Simulation summary

PBE0@PBE predicts that InGaAl2O6 [R3] (R3 order with 88% unlike pairs) has a computed band-gap energy of 5.6 eV.

r2SCAN gives NaNb4O5F [P4/mmm] (+1% biaxial strain in the (001) plane) a computed band-gap energy of 0.0 eV.

When MgZnO2 (alloy, P63mc) is measured, the band gap is 4.5 eV (film). r2SCAN predicts that MgZnO2 [R-3m] has a computed band-gap energy of 3.1 eV.

PBE gives Ti3Zn5 [#123] a computed band-gap energy of 0.0 eV.

HSE06@PBE gives Lu2InGaO6 [#187] a computed band-gap energy of 3.7 eV.

In experiments on unstrained In0.5Ga0.5As (alloy, F-43m), the band gap is 0.75 eV. r2SCAN gives CuAu-I ordered In0.5Ga0.5As [#115] (+3% strain applied along the [110] axis) a computed band-gap energy of 0.0 eV.

r2SCAN gives ordered Ti0.5Zr0.5N [#187] (in the HfZrN2 lattice) a computed band-gap energy of 0.0 eV.

LAK predicts that TiWN [#8] has a computed band-gap energy of 0.0 eV.